Ti3MgLa2Ba2O12 (#166)
functional: r²SCANh
volume: 12 Å³/atom

InTl3Te3 (#2)
functional: r²SCAN+rVV10
volume: 34 Å³/atom

behierite (TaBO4)
functional: r²SCANh
volume: 9 Å³/atom
measured: volume = 8.82 Å³/atom (diffraction)

TlAu5K3 (#74)
functional: DFT-PBE
volume: 28 Å³/atom
measured: volume = 25.82 Å³/atom (293 K, diffraction)

Mn2Cs4F11 (#107)
functional: r²SCAN+U
volume: 21 Å³/atom

BiHo3N (#221)
functional: DFT-r2SCAN
volume: 22 Å³/atom

Tl4Cs2SbF9 (#1)
functional: r²SCAN+rVV10
volume: 21 Å³/atom

Mn2NbN3 (Cmc21)
functional: DFT-r2SCAN
volume: 13 Å³/atom

EuHF3 (#129)
functional: DFT-r2SCAN
volume: 14 Å³/atom

AuLaSb (#194)
functional: DFT-r2SCAN
volume: 27 Å³/atom
measured: volume = 26.13 Å³/atom (295 K, diffraction)

Ti6Na2O13 (#12)
functional: DFT-r2SCAN
volume: 12 Å³/atom
measured: volume = 12.20 Å³/atom (diffraction)

Hf3KTe6 (#162)
functional: r²SCAN+rVV10
volume: 36 Å³/atom

TiFe2MnO6 (#146)
functional: r²SCAN+U
volume: 10 Å³/atom

Au3Na2KAs2 (#166)
functional: DFT-r2SCAN
volume: 24 Å³/atom

SrCsCl3 (#62)
functional: r²SCAN+rVV10
volume: 33 Å³/atom

Mo2MnO4 (#3)
functional: DFT-r2SCAN
volume: 11 Å³/atom